Simulation summary

At the BEEF-vdW level, EuCdGeSe4 (space group Ama2) shows an average volume per atom of 29.0 Å^3/atom.

According to GGA-PBEsol, pyrophanite (MnO3Ti) has a calculated band-gap energy of 1.13 eV.

According to r2SCAN+rVV10, BrCdHgS (space group No. 65) has an a-axis length of 9.548 Å, a length of lattice vector b of 16.427 Å and a unit cell dimension c of 5.466 Å.

At the B3LYP level, Heusler MnNi2Sn (space group No. 225) shows a net magnetization of 1.08 μB per atom. When MnNi2Sn (Fm-3m) is measured, the saturation moment per atom is 1.02 μB.

According to rVV10, CsTi3Bi5 (space group P6/mmm) has an elastic tensor component C33 of 27.3 GPa, an elastic tensor component C44 of 11.9 GPa and an elastic tensor component C66 of 23.1 GPa.

According to r²SCAN, defect chalcopyrite CdGa2S4 (space group I-4) has a formation enthalpy of -0.85 eV/atom.

According to rev-vdW-DF2, Mn7SiO12 (space group I41/acd) has a m_spin(Mn) of 3.85 μB.

According to r2SCANh, Ba2GaSe4 (space group No. 14) has an a-axis length of 13.291 Å, a length of lattice vector b of 6.471 Å, a unit cell dimension c of 20.879 Å and a beta of 104.34 deg. Measurements on it find a = 13.239, b = 6.431, c = 20.643 Å (single crystal, single-crystal X-ray diffraction, on the paper's own axes).

At the B3LYP level, BiNbO4 (space group No. 52) shows an electronic dielectric constant of 4.98.

According to r²SCAN, α-GaTe has a calculated smallest valence-to-conduction band separation at the same k-point of 1.51 eV. Experiment gives GaTe (C2/m) a band gap of 1.66 eV (monoclinic layered, photoluminescence).

According to r²SCAN, corundum-type Mg4O9Ta2 has an average volume per atom of 10.8 Å^3/atom. Experimentally, Mg4O9Ta2 (P-3c1) has a volume of 10.82 Å³/atom (diffraction).

According to BLYP, β-Na2S2 has a formation enthalpy of -0.94 eV/atom. Experimentally, Na2S2 (P63/mmc) has a formation enthalpy of -398 kJ/mol (powder, 298.15 K, experimental value quoted from the National Bureau of Standards tables).

According to rev-vdW-DF2, AlTi4N3 (space group P63/mmc) has a compression modulus of 205 GPa. Experimentally, AlTi4N3 (P63/mmc) has a bulk modulus of 216 GPa (powder, synchrotron X-ray diffraction in a diamond anvil cell to 55 GPa).

At the rVV10 level, In3Yb (space group No. 221) shows an a-axis length of 4.681 Å. In experiments on it, a = 4.616 Å (ordered Cu3Au type).

According to r²SCAN, ZnMoO4 (space group P-1) has an ε(0) of 8.5. Measurements on ZnMoO4 (P-1) find a static permittivity of 8.67 (ceramic, microwave frequency).

According to vdW-DF3-opt2, AlB2-type B2Cr (space group No. 191) has an elastic tensor component C33 of 447 GPa, an elastic tensor component C44 of 156 GPa and an elastic tensor component C66 of 238 GPa. Experiment gives it a C33 of 343.3 GPa (single crystal, 300 K, rectangular parallelepiped resonance), a C44 of 143.1 GPa (single crystal, 300 K, rectangular parallelepiped resonance) and a C66 of 233.2 GPa (single crystal, 300 K, rectangular parallelepiped resonance).

At the optB88-vdW level, normal spinel Al2MgO4 shows a formation enthalpy of -3.29 eV/atom. As measured, it has a formation enthalpy of -2288 kJ/mol, or -3.3877 eV/atom (spinel, 298 K).

At the revTPSS level, defect stannite HgIn2Te4 shows a G (polycrystalline average) of 13.2 GPa, a Young's modulus (isotropic average) of 33.7 GPa, an aggregate Poisson's ratio of 0.271, an elastic tensor component C11 of 36.5 GPa, an elastic tensor component C12 of 23.5 GPa and an elastic tensor component C13 of 17.2 GPa. Experimentally, it has a C11 of 43.1 GPa (defect stannite, single crystal, 77 K, ultrasonic), a C12 of 25.4 GPa (defect stannite, single crystal, ultrasonic pulse superposition) and a C13 of 21.8 GPa (defect stannite, single crystal, ultrasonic pulse superposition).

At the r2SCAN-L level, Cl3Ta (space group No. 12) shows a m_spin(Ta) of 0.00 μB.

At the GGA-PBE level, K (space group Im-3m) shows an average volume per atom of 73.7 Å^3/atom. In experiments on it, the volume is 72.23 Å³/atom (78 K, diffraction).

According to vdW-DF2, I2Mo (space group No. 64) has a m_spin(Mo) of 0.00 μB.

At the HSE06+D3 level, Cu4O3 (space group No. 141) shows an average volume per atom of 11.6 Å^3/atom. In the lab, it shows a volume of 12.09 Å³/atom (diffraction).

At the evGW0 level, β-Ga2Se3 (space group Cc) (on the r2SCAN structure) shows a calculated band-gap energy of 2.60 eV. In the lab, it shows a band gap of 1.96 eV (β, 300 K, indirect, electroabsorption).

According to SCAN, monoclinic CuMnO2 has an a-axis length of 5.583 Å, a length of lattice vector b of 2.869 Å, a unit cell dimension c of 5.857 Å and a beta of 103.96 deg. Experimentally, CuMnO2 (C2/m) has a = 5.592, b = 2.883, c = 5.892 Å (on the paper's own axes).